We ran DFT-PBEsol on cubic Al2CuCo (Fm-3m) (lattice parameters set to RhCuAl2 values) and found that its magnetic moment is 0.00 Bohr magnetons per atom.

When cubic AgFe3 (Pm-3m) is calculated with DFT-r2SCAN, the magnetic moment is 2.09 Bohr magnetons per atom.

When orthorhombic CuTi (Pmma) is calculated with DFT-PBEsol, the magnetic moment is 0.07 Bohr magnetons per atom.

We ran HSE03 on hexagonal vanadium monoselenide (P63/mmc) (lattice parameters set to NiSe values) and found that its magnetic moment is 1.15 Bohr magnetons per atom.

We ran LDA (VWN) on C15 Laves phase Rh2Ba (remark: doubtful) and found that its magnetic moment is 0.00 Bohr magnetons per atom.

When MgCuO2 (P-4m2) is calculated with DFT (LDA), the magnetic moment is 0.23 Bohr magnetons per atom.

When cubic perovskite barium ruthenate (Pm-3m) is calculated with DFT-PBE (remark: doubtful), the magnetic moment is 0.40 Bohr magnetons per atom. Measurements on it find a saturation moment per atom of 0.16 μB (3C cubic perovskite).

We ran DFT-PBE on cubic AlRu3 (Fm-3m) (lattice parameters set to Cu3Al values) and found that its magnetic moment is 0.22 Bohr magnetons per atom.